Simulation summary

c-BN, +2.4% uniaxial strain along [110], other dimensions held
functional: HSE06 hybrid DFT
calculated energy band gap: 5.62 eV
measured: unstrained BN (cubic, F-43m): band gap 6.0 eV (uncertainty 0.5 eV, X-ray emission spectra)

Ga6NP5 (space group C222), -1.2% biaxial strain in the (001) plane
functional: DFT (PBE)
calculated energy band gap: 0.77 eV

MgTe (space group Fm-3m), +1.5% biaxial strain in the (001) plane, other dimensions held
functional: GW (G₀W₀@PBE)
calculated energy band gap: 1.11 eV
measured: unstrained MgTe (phase not stated): band gap 3.49 eV

AgCuHgI4 (space group P222), +2.4% biaxial strain in the (100) plane
functional: WC
calculated energy band gap: 0.52 eV

MgZn5O6 (space group P3m1), -2% biaxial strain in the (0001) plane
functional: DFT (PBEsol)
calculated energy band gap: 0.91 eV

Ca$_2$In$_2$O$_5$ (space group Ima2, #46)
functional: DFT-LDA
calculated energy band gap: 1.11 eV

Mg4CuGaO6 (space group P2/m), at 8 GPa
functional: DFT (PBE)
calculated energy band gap: 0.35 eV

Al$_2$SiO$_5$ (space group C2/c, #15)
functional: DFT-LDA
calculated energy band gap: 5.95 eV
measured: Al2SiO5 (Pnma): band gap 9.1 eV (single crystal, XPS valence edge plus core-level electron energy loss onset)

beta-Li$_3$PO$_4$
functional: HSEsol
calculated energy band gap: 7.63 eV
measured: Li3PO4 (Pnma): optical gap 8.16 eV (single crystal, 293 K, optical absorption edge at K = 100 cm-1)

Ta$_2$O$_5$ (space group Cmmm, #65)
functional: HSE06@PBE
calculated energy band gap: 3.99 eV
measured: Ta2O5 (phase not stated): band gap 3.9 eV

Pd$_2$Ni$_2$AuIn$_5$ (space group Pm, #6)
functional: LAK
calculated energy band gap: 0.00 eV

Hf$_3$N$_4$ (space group I$\bar{4}$3d, #220)
functional: DFT (PBEsol)
calculated energy band gap: 1.76 eV
measured: Hf3N4 (cubic (c-Hf3N4), I-43d): band gap 1.8 eV

tetragonal PbTiO$_3$
functional: LDA (VWN)
calculated energy band gap: 1.86 eV

CdHgZnSe$_3$ (space group P3m1, #156)
functional: HSE03
remark: doubtful: differences from other cells or methods may come from unequal k-meshes, smearings or other settings
calculated energy band gap: 0.74 eV

Ag$_2$Ga (space group P$\bar{6}$2m, #189)
functional: DFT (PBEsol)
calculated energy band gap: 0.00 eV

W$_2$TeO$_9$ (space group Cmmm, #65)
functional: GLLB-SC
calculated energy band gap: 2.15 eV

10H-SiC (space group P3m1, #156)
functional: r2SCAN meta-GGA
calculated energy band gap: 2.37 eV
measured: SiC (4H, P63mc): band gap 3.26 eV (indirect)

InAlPAs (space group Pmn2$_1$, #31)
functional: B3LYP
calculated energy band gap: 2.10 eV

Na2FeO4 (space group Cmcm), -2.4% biaxial strain in the (001) plane, other dimensions held
functional: HSE06 hybrid DFT
calculated energy band gap: 2.85 eV

In$_5$AlN$_6$ (space group P3m1, #156), -0.75% biaxial strain in the (0001) plane
functional: DFT (PBE)
calculated energy band gap: 0.00 eV

CdZnSe2 (space group P3m1), at 6 GPa
functional: GW (G₀W₀@PBE)
calculated energy band gap: 1.86 eV
measured: CdZnSe2 (alloy, F-43m) at ambient pressure: band gap 2.1 eV (experimental value quoted from Adachi's 2009 compilation)

WMo$_3$S$_5$Se$_3$ (space group Pm, #6)
functional: GW (G₀W₀@PBE)
calculated energy band gap: 1.12 eV

Ge$_3$N$_4$ (space group P31c, #159), -1% biaxial strain in the (0001) plane
functional: r2SCAN meta-GGA
calculated energy band gap: 2.94 eV

MnSeO$_4$ (space group Cmcm, #63), spins ferromagnetic
functional: r²SCAN0
calculated energy band gap: 3.44 eV